{"formula": "monoclinic LiAgCdSnTe2Se2", "sg": "C2", "case": "temperature: 300", "xc": "Boltzmann equation in PET-MAD, on a structure that the potential relaxed and DFT didn't", "mean phonon thermal conductivity κph at 300 K from the Peierls-Boltzmann equation with a learned interatomic potential [W/(m K)]": 1.34, "MLIP-BTE lattice thermal conductivity κL in the best-conducting direction at 300 K [W/(m K)]": 1.48, "lowest directional lattice thermal conductivity at 300 K from the Boltzmann transport equation with a machine-learning interatomic potential [W/(m K)]": 1.21, "κph anisotropy ratio (max/min, 300 K, MLFF + BTE)": 1.22, "Tr(κL)/3 of the isotope-pure crystal at 300 K from the phonon Boltzmann equation with an ML interatomic potential [W/(m K)]": 1.35, "average phonon linewidth as a percentage of frequency at 300 K from a BTE calculation with a machine learning potential (MLP) [%]": 3.96}
{"formula": "orthorhombic Y3NiRh2", "sg": "Pnma", "case": "(102) slab, no spin", "xc": "DFT-r2SCAN", "surface energy γ [J m⁻²]": 1.3}
{"formula": "Zn2TiGeN4", "sg": "Pc", "case": "(210) surface", "xc": "DFT-r2SCAN", "surface energy γ [J m⁻²]": 1.8}
{"formula": "orthorhombic DyTa4Hg5", "sg": "Cmmm", "xc": "r2SCAN, with independent particles", "k (film, λ = 193 nm)": 2.19, "film refractive index at 193 nm": 1.19, "film thickness required to reach an optical density of 3 at 193 nm [nm]": 51}
{"formula": "rhombohedral CoAl3O6", "sg": "R3", "case": "temperature: 300, grain: 20, mass of: Co, mass: 27.0", "xc": "Boltzmann equation in r2SCAN, with Co's mass set to 27", "κl,avg (T = 300 K, grain size 20 nm, BTE/r2SCAN, mass of one species altered) [W/(m K)]": 11.48}
{"formula": "tetragonal SrCuBS4", "sg": "I4/mcm", "case": "element: Cu", "xc": "harmonic phonons in HSE06 (as a correction to r2SCAN's)", "HSE06-calculated single-axis √⟨u²⟩ of Cu at T = 0 K [Å]": 0.0451, "HSE06-calculated single-axis √⟨u²⟩ of Cu at T = 298 K [Å]": 0.106}
{"formula": "hexagonal Gd6CoTe2", "sg": "P-62m", "xc": "DFT-r2SCAN", "net magnetization [μB per atom]": 5.2}
{"formula": "monoclinic LuCu6Ta7O22", "sg": "P2/c", "xc": "r2SCAN+U", "incompressibility [GPa]": 201}
{"formula": "alpha-SnSe", "sg": "Pnma", "xc": "r2SCAN+rVV10", "incompressibility [GPa]": 30, "experimental value": "bulk modulus 31.1 GPa (alpha-SnSe, GeS type, orthorhombic Pnma, synchrotron powder XRD in DAC)"}
{"formula": "monoclinic Cs8Zn3BeTi4O16", "sg": "Pm", "xc": "DFT-r2SCAN", "mass per unit volume [g/cm3]": 4.55, "energy relative to competing phases [meV atom⁻¹]": 21, "energy of cohesion [eV atom⁻¹]": 4.87}
{"formula": "Y2SeI2", "sg": "P-3m1", "xc": "r2SCAN+rVV10", "width of the spectral range with hyperbolic behavior [eV]": 1.10, "C* (CIE L*C*h)": 12, "L*": 58, "CIELAB red–green component": 10, "b* color value (+ yellow, − blue)": -7, "lowest principal plasma energy [eV]": 0.24}
{"formula": "trigonal GdAlTeO6", "sg": "P312", "case": "temperature: 300", "xc": "Boltzmann equation in PET-OMat, on a structure that the potential relaxed and DFT didn't", "relative coherence contribution to the lattice thermal conductivity at 300 K (BTE, machine-learned potential) [%]": 2.03, "four-phonon scattering rate normalized to the total rate for heat-carrying phonons at 300 K (BTE with MLP force constants) [%]": 3.8, "phonon mean-free-path at a normalised accumulated thermal conductivity of 0.5 at 300 K (Peierls–Boltzmann equation, ML interatomic potential) [nm]": 35.8, "lattice thermal conductivity along the a axis at 300 K from the Boltzmann transport equation with a machine learning interatomic potential [W/(m K)]": 8.62, "κL along b at 300 K (BTE, MLIP) [W/(m K)]": 8.62, "c-axis lattice thermal conductivity at 300 K from the Boltzmann transport equation with a machine-learned potential [W/(m K)]": 7.08}
{"formula": "orthorhombic LuB3O6", "sg": "Ibam", "xc": "G0W0@r2SCAN (with r2SCAN's spin-orbit coupling added)", "minimum vertical band gap from one-shot GW with spin-orbit coupling [eV]": 8.45, "computed Eg,dir − Eg (G0W0+SOC) [eV]": 0.46}
{"formula": "orthorhombic NaMg5B10C2", "sg": "Amm2", "xc": "DFT-r2SCAN", "ΔHf [eV atom⁻¹]": -0.1}
{"formula": "orthorhombic YNiAlSi", "sg": "Cmcm", "xc": "DFT-r2SCAN", "computed bandgap energy [eV]": 0.0}
{"formula": "rhombohedral ZnBeSe2", "sg": "R3m", "xc": "r2SCAN+rVV10", "mass per unit volume [g/cm3]": 4.89, "energy relative to competing phases [meV atom⁻¹]": 40, "energy of cohesion [eV atom⁻¹]": 3.59}